compound; space group; system; functional; remark; result; observed
AgNi7; P4/mmm; at the lattice parameters of AgCu7; vdW-DF-cx; -; "density of states within about 0.2 eV of the Fermi level 1.672 states/eV per atom; spin polarisation near the Fermi level -76.78 %; largest spin moment on one atom 0.639 μB"; -
CoAu2CuSn2; Immm; +1.5% [100] uniaxial strain, lateral dimensions fixed; HSE06; not the ground state; net moment 0.32 μB per atom; -
LaAuO3; Ama2; -; r²SCAN; -; "lattice constant a 5.704 Å; lattice constant b 13.16 Å; lattice constant c 4.036 Å; density 8.418 g/cm³; mean distance to the nearest neighbour 2.080 Å; mean distance from Au to its 4 nearest neighbours 1.998 Å"; -
TiNb4AlC2; P-6m2; -; HSE06; -; energy of formation -0.53 eV per atom; -
PtGe2; Fm-3m; -; LDA; -; "density of states within about 0.2 eV of the Fermi level 0.459 states/eV per atom; mean Fermi velocity 7.319 10⁵ m/s"; -
SnHfSi2O8; P2/m; -; GGA-PBEsol; -; bulk modulus 248 GPa; -
KZnSb; P4/nmm; -; GGA-PBEsol; -; "density 4.459 g/cm³; mean distance to the nearest neighbour 2.993 Å; lattice constant a 4.589 Å; lattice constant c 8.002 Å; mean distance from the Zn site to its 4 nearest neighbours 2.769 Å"; -
B3Al2As4Sb; R3m; -; r²SCAN; without LO-TO splitting; top optical phonon 664 cm⁻¹; -
SnGe8C3; Pmm2; -; GFN1-xTB (tight binding); -; density of states within about 0.4 eV of the Fermi level 0.225 states/eV per atom; -
Y2IrSi; Amm2; +2% uniaxial strain along [001]; HSE06; -; lowest optical phonon at the zone centre (negative if imaginary) 92.24 cm⁻¹; -
HgMn3STe3; Amm2; -; GGA-PBEsol; not the ground state; lowest optical phonon at the zone centre (negative if imaginary) 22.86 cm⁻¹; -
K2SrO2; P-3m1; -; mBEEF; doubtful: it relaxed to a cell whose proportions differ from the given one's by over 8%; computed smallest direct gap 1.757 eV; -
Sr2CaRuO6; I4/m; -; HSE06; -; volume 13.5 Å³ per atom; -
Zn3BN3; P4/mmm; -; HSE06; -; energy of formation -0.04 eV per atom; -
CaZrZnGa; F-43m; -; r²SCAN; -; electrons' mean free path at 300 K 2.231 nm; -
Cd2Be2STe3; P3m1; -; r²SCAN+SOC; -; energy of formation -0.41 eV per atom; -
PtNi5; P-6m2; -1.5% biaxial strain in the (0001) plane; GGA-PBEsol; -; "lattice constant a 2.527 Å; lattice constant c 12.27 Å; density 11.96 g/cm³; mean distance to the nearest neighbour 2.454 Å; shortest distance from Pt to its first shell of neighbours 2.527 Å; longest distance from Pt to its first shell of neighbours 2.656 Å"; -
Ga3BN4; P-43m; -; r²SCAN; -; volume 9.8 Å³ per atom; -
AuCdCuZn; F-43m; -; GGA-PBEsol; -; energy of formation -0.08 eV per atom; -
Nb2CuCS2; P3m1; -; GGA-PBEsol; -; density of states within about 0.2 eV of the Fermi level 0.279 states/eV per atom; -
SrCu2GeS2Se2; C2; -; r²SCAN; without LO-TO splitting; top optical phonon 391 cm⁻¹; -
InGa4AsSb4; R3m; -; r²SCAN; -; density of states within about 0.2 eV of the Fermi level 0.032 states/eV per atom; -
Zr4BN3; Pm-3m; -; MACE-MPA-0 (machine-learned potential); -; volume 12.7 Å³ per atom; -
W3Mo3Al2; P-4m2; -; r²SCAN+SOC; -; volume 15.4 Å³ per atom; -
Al4Si4AsP3; Cm; -; r²SCAN; -; static permittivity 10.5; -
PtTe2; Pnnm; -; r²SCAN; -; volume 26.0 Å³ per atom; PtTe2 (P-3m1): volume = 24.43 Å³/atom (diffraction)
NbW; Fd-3m; -; r²SCAN; -; bulk modulus 246 GPa; -
CaAs2; P21/m; -; SevenNet-0 (machine-learned potential); doubtful: it relaxed to a cell whose proportions differ from the given one's by over 8%; bulk modulus 42 GPa; -
InGaAlSb3; P3m1; -; r²SCAN; without LO-TO splitting; top optical phonon 318 cm⁻¹; -
Cu4Sn2Se3STe2; P1; -; MACE-MPA-0+D3(BJ) (machine-learned potential); -; bulk modulus 59 GPa; -
TaNbB4; Pmmm; periodic 1/1 multilayer; r²SCAN; -; mean distance from Nb to its 12 nearest neighbours 2.440 Å; -
Hg4SSeTe2; P3m1; -; r²SCAN; -; lowest optical phonon at the zone centre (negative if imaginary) 14.33 cm⁻¹; -